Calculated properties

CuZn3 intermetallic [No. 194] / r2SCAN meta-GGA / energy of formation -0.09 eV per atom [experimental value: CuZn3 (phase not stated): formation enthalpy = -30.1 kJ/mol (298 K)]
calcium platinum silicide CaPtSi [No. 198] / r2SCAN meta-GGA / energy of formation -1.07 eV per atom
KInO2 [R-3m] / r2SCAN meta-GGA / energy of formation -1.82 eV per atom
MnP-type PtSi / r2SCAN meta-GGA / energy of formation -0.69 eV per atom [experimental value: formation enthalpy = -120 kJ/mol (298.15 K)]
L10 CuAu [P4/mmm] / r2SCAN meta-GGA / energy of formation -0.06 eV per atom [experimental value: formation enthalpy = -18 kJ/mol, or -0.0932 eV per atom (at 320 K, by liquid tin solution calorimetry)]
Sr2ScSbO6 [No. 225] / r2SCAN meta-GGA / energy of formation -2.95 eV per atom
YOI [No. 129] / r²SCAN+D4 / energy of formation -3.04 eV per atom